Computed values

1. ZrTiO4 [P21]: DFT (PBE) lattice parameter along the a axis 5.030 Å, b-axis length 5.091 Å, lattice parameter c 5.215 Å, ρ_calc 5.120 g/cc, mean nearest-neighbour (NN) spacing 1.994 Å, β (conventional cell) 99.40 deg; vs experiment: ZrTiO4 (orthorhombic, Pbcn): density = 5.15 g/cm³ (theoretical density from unit cell)
2. InMo4Se8 [F-43m], +3% uniaxial strain along [110], other dimensions held: DFT (PBE) (remark: doubtful: the cells may differ in a second way, such as a distortion that only some of them made, so their differences needn't come from the stated change) net spin moment 0.07 Bohr magnetons per atom
3. Al5Mo [P6_322]: DFT (PBE) formation enthalpy -0.25 eV per atom
4. Bi2Mn2Cs [I4/mmm]: DFT (PBE) (remark: not the ground state) net spin moment 1.69 Bohr magnetons per atom
5. B1 aluminium nitride: DFT-LDA atomic volume 8.1 Å^3/atom; vs experiment: AlN (P63mc): volume = 10.43 Å³/atom (diffraction)
6. calcium metaantimonate (CaSb2O6) [P-31m], on the lattice of PbSb2O6: revTPSS calculated Eg 2.80 eV; vs experiment: unstrained CaSb2O6 (layered structure, P-31m): band gap = 3.6 eV
7. IrCoHfSi2 [Cmme]: DFT (PBEsol) atomic volume 14.1 Å^3/atom
8. hafnium nitride iodide (HfNI), 2D slab, -2% biaxial strain in its plane: optB88-vdW strain energy per atom 13.10 meV per atom, average in-plane stress σ2D (+ tensile, − compressive) -5.466 N/m